Computed values

At the r2SCAN meta-GGA level, RbK4Pu3O12 (Im-3m, No. 229) shows a volume of 17 Å^3/atom. At the r2SCAN meta-GGA level, Ba8La (I4/mmm, No. 139) shows a volume of 63 Å^3/atom. According to r2SCAN meta-GGA, ScIn (Cmcm, No. 63) has a volume of 23 Å^3/atom. At the r2SCAN+rVV10 level, KIn2NpI6 (R3, No. 146) shows a volume of 46 Å^3/atom. According to r2SCAN+rVV10, Cs2PbMgBr6 (Fm-3m, No. 225) has a volume of 35 Å^3/atom. According to r2SCAN meta-GGA, CaBeSbH (P3m1, No. 156) has a volume of 17 Å^3/atom. At the r2SCAN meta-GGA level, Eu3NbN4 (Fmm2) shows a volume of 16 Å^3/atom. At the r2SCAN+rVV10 level, CuIn2Te4 (C2/m) shows a volume of 30 Å^3/atom. At the r2SCAN meta-GGA level, Zr2PdAl3 (R-3m, No. 166) shows a volume of 17 Å^3/atom. According to r2SCAN meta-GGA, BaCoUS3 (Cmcm, No. 63) has a volume of 23 Å^3/atom. At the r2SCAN+rVV10 level, Tl2Pb3US6 (C2/m, No. 12) shows a volume of 27 Å^3/atom. At the r2SCAN meta-GGA level, Pt7InB2 (C222, No. 21) shows a volume of 14 Å^3/atom. According to r2SCAN meta-GGA, Ca2ZnSnF8 (P2/m, No. 10) has a volume of 13 Å^3/atom. According to r2SCAN meta-GGA, MgCo2Ga2 (P4/m, No. 83) has a volume of 13 Å^3/atom. According to r2SCAN meta-GGA, Ni6RhPt5 (Immm, No. 71) has a volume of 13 Å^3/atom. At the r2SCAN meta-GGA level, YRhSi2 (Cmcm) shows a volume of 18 Å^3/atom. At the r2SCAN meta-GGA level, La2GeO4Se (Pbcm, No. 57) shows a volume of 17 Å^3/atom. According to r2SCAN+rVV10, Cs2K2TiO4 (I-42m, No. 121) has a volume of 26 Å^3/atom. According to r2SCAN+rVV10, CaAu2F12 (P-4m2, No. 115) has a volume of 16 Å^3/atom. When it is measured, the volume is 14.15 Å³/atom (diffraction). According to r2SCAN meta-GGA, AuHfF6 (I4/mmm) has a volume of 19 Å^3/atom. At the r2SCAN meta-GGA level, ScHf5Co6 (Immm) shows a volume of 16 Å^3/atom. At the r2SCAN meta-GGA level, Ba2GdCmO6 (Fm-3m) shows a volume of 17 Å^3/atom. At the r2SCAN meta-GGA level, PtAuF6 (C2/c) shows a volume of 15 Å^3/atom. According to r2SCAN+rVV10, La2CuBi4 (P-4m2, No. 115) has a volume of 30 Å^3/atom. According to r2SCAN+U, Rb2NaPuBr5 (Cmc21, No. 36) has a volume of 36 Å^3/atom. At the r2SCAN meta-GGA level, CaY3Pd4 (P4/mmm, No. 123) shows a volume of 21 Å^3/atom. At the r2SCAN meta-GGA level, SrFeIrAs2 (I-4m2, No. 119) shows a volume of 20 Å^3/atom. At the r2SCAN+rVV10 level, Tl3NdBi2S6 (C2/m, No. 12) shows a volume of 27 Å^3/atom. At the r2SCAN meta-GGA level, BaYGa3O7 (Cmm2) shows a volume of 14 Å^3/atom. According to r2SCAN meta-GGA, CeCuGeH (P-3m1, No. 164) has a volume of 16 Å^3/atom. According to r2SCAN meta-GGA, Hf4Mn3Ir (Pmmm, No. 47) has a volume of 17 Å^3/atom. According to r2SCAN meta-GGA, Cu10MgO2(PO4)6 (P-1, No. 2) has a volume of 11 Å^3/atom.